First-principles data

| crystal | symmetry | system | functional | remark | result | experimental value |
|---|---|---|---|---|---|---|
| MoN | P63/mmc | (10-10) surface, 12.3 Å film | PBE | - | work function φ 4.5 eV | MoN (phase not stated): work function 5.33 eV (capacitor top electrode material) |
| WGeSi | I4mm | (100) slab, film thickness 9.8 Å | PBEsol | - | surface formation energy 2.6 J/m² | - |
| Al5P3As2 | R3m | (11-20) surface, 3.9 Å film | r2SCAN | - | theoretical energy gap 2.4 eV | - |
| ordered AlAs0.5P0.5 | Pmc21 | (010) slab, film thickness 13.6 Å | PBE | - | conduction band minimum below the vacuum level 4.0 eV | - |
| WC-type CrC | P-6m2 | (11-20) slab, film thickness 5.3 Å | PW91 | doubtful | electronic density of states near the Fermi level (within about 0.2 eV) 0.730 states/eV per atom | - |
| GeSi5 | Pm | - | GLLB-SC | - | theoretical energy gap 0.8 eV | - |
| Li2AuCd | Fm-3m | Au-site Hg, 25% Hg substitution | PBEsol | doubtful | electronic density of states near the Fermi level (within about 0.4 eV) 0.328 states/eV per atom | - |
| Lu2Co5RuB4 | Cmmm | - | PBEsol | - | ΔEf -0.6 eV per atom | - |
| α-Bi | - | - | SevenNet-0 (machine-learned potential) | - | mean atomic volume 36 Å3/atom | volume 35.38 Å³/atom (diffraction) |
| Ti2NiSn | Ama2 | (100) slab, film thickness 4.6 Å | PBEsol | - | theoretical energy gap 0.0 eV | - |
| Ba2Mn2OSe2F2 | I4/mmm | (100) slab, film thickness 4.2 Å | revTPSS | - | conduction band minimum below the vacuum level 3.3 eV | - |
| ordered Hf0.2Zr0.8Se2 | R-3m | neutral Se vacancy (site 2 of 5), supercell size: 45 atoms, reference: pure elements | r2SCAN | doubtful: it includes the strain energy of another functional's geometry | defect formation energy 0.2 eV | - |
| ordered Hf0.5Ti0.5AsBr | Pm | two-dimensional crystal, 1 ML | LDA | doubtful | ionization potential 4.9 eV | - |
| bcc Fe | Im-3m | - | PBEsol | - | electronic density of states near the Fermi level (within about 0.4 eV) 0.928 states/eV per atom; near-EF spin polarization 34.27 %; maximum local spin moment 2.088 μB | ordered moment 2.18 μB (for Fe, spin moment, 3d plus 4s, neutron diffraction) |
| marcasite-type FeSe2 | - | neutral interstitial Fe, 24-atom supercell, Fe-rich conditions | optB86b-vdW | doubtful: it includes the strain energy of another functional's geometry | defect formation energy 1.6 eV | - |
| ordered W0.5Mo0.5B2 | R3m | (11-20) slab, film thickness 7.5 Å | PBE | - | work function φ 5.0 eV | - |
| SiC | R3m | +2% biaxial strain in the (111) plane | HSE06+D3(BJ) | - | theoretical largest energy gap near the Fermi level 2.123 eV; theoretical energy of the lowest unoccupied state relative to the highest occupied state 2.123 eV | unstrained SiC (4H, P63mc): band gap 3.3 eV |
| ordered Sc0.5Al0.5N | P3m1 | neutral interstitial N, 36 atoms per supercell | PBEsol | - | maximum host-atom displacement Δr_max 0.732 angstrom | - |
| ordered Zr0.5Ti0.5N | R-3m | Ti-site Sn, site fraction 1/7 | PBE | - | unit-cell parameter a 3.170 angstrom; lattice constant c 15.40 angstrom; mean dopant–neighbour distance over the 6 closest atoms 2.213 angstrom; relative change in volume per atom 2.542 % | - |
| AgAlCl4 | C2/m | two-dimensional crystal, 2-layer-thick film | PBE+D3(BJ) | - | ionization potential 6.5 eV | - |
| ZrO2 | - | slab cut parallel to the (010) plane, ~8 Å thick | LDA | - | ionization potential 3.8 eV | - |
| TiTa4VC4 | C2/m | Ta-site Mo (site 1 of 2), 25% Mo substitution | LAK | - | electronic density of states near the Fermi level (within about 0.4 eV) 0.356 states/eV per atom | - |
| La2FeCoSi2 | P-4m2 | neutral Si-on-Fe antisite, 24-atom cell, from the pure elements | PBE | - | defect formation energy 0.7 eV | - |
| ordered In0.5Al0.5P0.5As0.5 | R3m | (11-20) slab, film thickness 16.3 Å | PBE | - | conduction band minimum below the vacuum level 4.1 eV | - |